First-principles data

orthorhombic LaInO3 [Pnma] / GGA-PBE (remark: doubtful: it includes the strain energy of another functional's geometry) / ΔH$_{f}$: -2.5 eV atom⁻¹
NaLiTaNbO$_{6}$ [R3, no. 146] / r2SCAN meta-GGA / ΔH$_{f}$: -2.9 eV atom⁻¹
VSnS2Se2 [C2/m], sheet, 1 layer / MACE-MPA-0 (machine-learned potential) (remark: doubtful: it includes the strain energy of another functional's geometry) / ΔH$_{f}$: -0.5 eV atom⁻¹
rhombohedral GeBiSbTe4 [R3m] / MACE-MPA-0 (machine-learned potential) (remark: doubtful: it includes the strain energy of another functional's geometry) / ΔH$_{f}$: -0.2 eV atom⁻¹
beta-Ga$_{2}$O$_{3}$ [C2/m, no. 12] / revPBE+D3 / ΔH$_{f}$: -1.8 eV atom⁻¹; vs measured: formation enthalpy -1080 kJ/mol (298 K)
TaWSe4 [C2/m], sheet, 1 layer / PBE+D3(BJ) / ΔH$_{f}$: -0.5 eV atom⁻¹
Ti3Nb2Ru5 [P2/m] / GGA-PBEsol / ΔH$_{f}$: -0.5 eV atom⁻¹
rock-salt ScN [Fm$\bar{3}$m, no. 225] / r2SCAN meta-GGA / ΔH$_{f}$: -2.2 eV atom⁻¹; vs measured: formation enthalpy -75 kcal/mol (298 K)
TaReS$_{4}$ [Pm, no. 6], sheet, 1L / PET-OMat-S+D3(BJ) (machine-learned potential) / ΔH$_{f}$: -0.9 eV atom⁻¹
Mo5As4 [I4/m] / PET-OMat-S (machine-learned potential) / ΔH$_{f}$: -0.3 eV atom⁻¹
Cu$_{2}$Al$_{3}$ [P$\bar{3}$m1, no. 164] / GGA-PBEsol / ΔH$_{f}$: -0.2 eV atom⁻¹
Ga$_{2}$NAs [P3m1, no. 156] / PET-OMAD-S (machine-learned potential) / ΔH$_{f}$: -0.1 eV atom⁻¹
o-SiP / rev-vdW-DF2 / ΔH$_{f}$: -0.1 eV atom⁻¹; vs measured: formation enthalpy -15 kcal/mol
TaMn$_{2}$ Laves phase / PET-OMat-S (machine-learned potential) / ΔH$_{f}$: -0.3 eV atom⁻¹; vs measured: formation enthalpy -43.51 kJ/mol (C14 Laves, MgZn2-type, high-temperature direct synthesis calorimetry)
NaLiAg$_{2}$Cl$_{4}$ [Pmm2, no. 25] / r2SCAN meta-GGA (remark: doubtful: it includes the strain energy of another functional's geometry) / ΔH$_{f}$: -1.3 eV atom⁻¹
Ag$_{2}$InSn [P2$_{1}$/m, no. 11] / PET-OMat-S (machine-learned potential) (remark: doubtful: it relaxed to a cell whose proportions differ from the given one's by over 8%) / ΔH$_{f}$: 0.0 eV atom⁻¹
ZrPtGe$_{2}$ [Pmn2$_{1}$, no. 31] / GGA-PBE (remark: doubtful: it includes the strain energy of another functional's geometry) / ΔH$_{f}$: -0.6 eV atom⁻¹
Hf3TiO8 [I-42m] / optB88-vdW / ΔH$_{f}$: -3.8 eV atom⁻¹
LiBC$_{5}$ [Amm2, no. 38] / PET-OMAD-S (machine-learned potential) / ΔH$_{f}$: -0.1 eV atom⁻¹
SnZnSe$_{2}$ [R3m, no. 160] / r2SCAN+D3(BJ) / ΔH$_{f}$: -0.5 eV atom⁻¹
Au$_{5}$CuSn$_{6}$ [R$\bar{3}$, no. 148] / SevenNet-l3i5 (machine-learned potential) / ΔH$_{f}$: -0.2 eV atom⁻¹
ZrSeTe [P3m1, no. 156] / PBE+D3(BJ) / ΔH$_{f}$: -1.1 eV atom⁻¹
Sc$_{3}$In$_{2}$GaN$_{6}$ [C2/m, no. 12] / GGA-PBE / ΔH$_{f}$: -0.8 eV atom⁻¹
Li$_{2}$SO [P6$_{3}$mc, no. 186] / MACE-MPA-0 (machine-learned potential) / ΔH$_{f}$: -1.2 eV atom⁻¹